First-principles data

orthorhombic Cu2CdHfSe2Te2 in No. 42 by DFT-r2SCAN → cell volume per atom 27.1 Å3/atom
hexagonal Mg2CoAl3 in No. 194 by PET-OMat-S (machine-learned potential) → bulk modulus 84 GPa
orthorhombic Cd2STe in No. 31, pressurized to 0.5 GPa by DFT-r2SCAN (remark: without LO-TO splitting) → ω_max(Γ) 271 cm^-1
hexagonal Ta2TiB6 in No. 191 by SevenNet-0 (machine-learned potential) → cell volume per atom 9.1 Å3/atom
orthorhombic Sr2ZnO3 in No. 62 by rigid-ion Morse (force field) (remark: without LO-TO splitting) → ω_max(Γ) 595 cm^-1
MnRh2Al3 in P4/mmm, +0.75% biaxial strain in the (001) plane by DFT-PBEsol → average DOS within approximately ±0.2 eV of the Fermi level 0.479 states/eV per atom, near-EF spin polarization -64.97 %, maximum local spin moment 1.701 Bohr magnetons, strain energy 1.586 meV per atom, average of the two in-plane principal stresses (tension taken as positive) 2.310 GPa
rhombohedral Sn3H12GaN in No. 160 by r²SCAN+D3(BJ) → reciprocal of the direction-averaged inverse hole effective mass 1.387 mₑ
tetragonal ScTiAu4Al2 in No. 123 by MACE-MPA-0 (machine-learned potential) → elastic constant C44 44.18 GPa, Poisson's ratio (Voigt–Reuss–Hill average) 0.394, polycrystalline longitudinal sound velocity 3.790 km s⁻¹, shear sound speed (polycrystalline) 1.587 km s⁻¹, Debye temperature derived from elastic moduli 206.8 K
rhombohedral CdScAsSe in No. 160, lattice fixed to that of CdYAsSe by DFT-PBEsol → lowest Γ-point phonon frequency excluding acoustic modes (imaginary reported as negative) 44.96 cm^-1, mean clamped-ion dielectric constant 8.130, long-wavelength refractive index n∞ averaged over polarisation directions 2.851, birefringence n∥ − n⊥ relative to the optic axis 0.183
tetragonal LiBSe2 in No. 122, pressurized to 3 GPa by DFT-HSE06 → theoretical minimum direct band gap 2.613 eV
SnSi7 in P-4m2, +0.5% biaxial strain in the (001) plane by DFT-PBEsol → cell volume per atom 21.7 Å3/atom
LuIr in P63/mmc, +1.2% uniaxial strain along [0001] by AM05 → average DOS within approximately ±0.2 eV of the Fermi level 0.950 states/eV per atom, mean Fermi velocity ⟨vF⟩ 3.602 10⁵ m/s, strain energy 1.195 meV per atom, uniaxial stress (tension positive) 1.215 GPa
orthorhombic SiS2 in No. 33 by HISS → cell volume per atom 21.9 Å3/atom [measured: SiS2 (I-42d): volume 21.34 Å³/atom (diffraction)]
tetragonal CdPd5As in No. 123 by DFT-PBEsol → lowest Γ-point phonon frequency excluding acoustic modes (imaginary reported as negative) 90.52 cm^-1
tetragonal AgRuAu2 in No. 119 by PBEsol+DMFT → theoretical bandgap energy 0.00 eV
rhombohedral CsInBr2 in No. 166 by DFT-HSE06 → theoretical minimum direct band gap 3.728 eV